{"formula": "CaF2", "sg": "Fm-3m", "xc": "HSE06", "computed band gap [eV]": 9.4, "experiment": "band gap = 11.8 eV"}